Computed values

When Mg0.5Zn0.5O (alloy) is measured, the band gap is 4.5 eV (film). We ran DFT (PBEsol) on ordered Mg0.5Zn0.5O (P4/mmm) and found that its calculated widest gap near the Fermi level is 1.522 eV and its calculated gap between filled and empty levels is 1.522 eV.
We ran DFT-LDA on a ZnHg3Cd2Te6(010) slab (Cm) (13.5 Å film) and found that its calculated smallest direct gap is 0.833 eV.
We ran DFT (PBEsol) on a (001) film of Nb3Au2 (about 8 Å thick, with Zn for the outermost Au) and found that its density of states within about 0.2 eV of the Fermi level is 1.004 states/eV per atom.
We ran DFT (PBE) on a palladium-on-nickel substitution (Pd_Ni) (site 2 of 3) in NiFeB (Amm2) (1 in 8) and found that its substitution energy is 0.74 eV.
Experiment gives undoped Si3N4 (P31c) an optical gap of 5.6 eV (powder, diffuse reflectance edge). When a bismuth-on-silicon substitution (Bi_Si) (site 1 of 2) in α-Si3N4 (P31c) (1 in 12) is calculated with r²SCAN+D3(BJ), the calculated widest gap near the Fermi level is 2.076 eV and the calculated gap between filled and empty levels is 0.676 eV.
When a sheet of ZnGeBr6 (R3) (5 layers) is calculated with HSE06@PBE, the calculated smallest direct gap is 2.337 eV.
When a PdCoMn2(110) slab (P4/mmm) (4.1 Å film) is calculated with vdW-DF2, the net magnetic moment is 2.32 μB per atom.
We ran DFT (PBEsol) on a sulfur-on-antimony substitution (S_Sb) in CdAgSb (F-43m) (1 in 8) and found that its density of states within about 0.4 eV of the Fermi level is 0.326 states/eV per atom.
When a BiAuTe4(100) slab (P2/m) (5.9 Å film) is calculated with DFT (PBE), the density of states within about 0.2 eV of the Fermi level is 0.812 states/eV per atom.
We ran PBEsol0 on a Cr2MoGe6(001) slab (C222) (6.7 Å film) (remark: doubtful) and found that its calculated band gap is 0.00 eV.
When a nitrogen-on-oxygen substitution (N_O) in Cu2SrO2 (I41/amd) (12.5% N) is calculated with DFT (PBE), the net spin moment of the cell is 1 μB and the largest spin moment on one atom is 0.255 μB.
We ran WC on the (110) surface of Mg3Zn2O5 (I4/mmm) (4.2 Å film) and found that its ionization potential is 4.65 eV.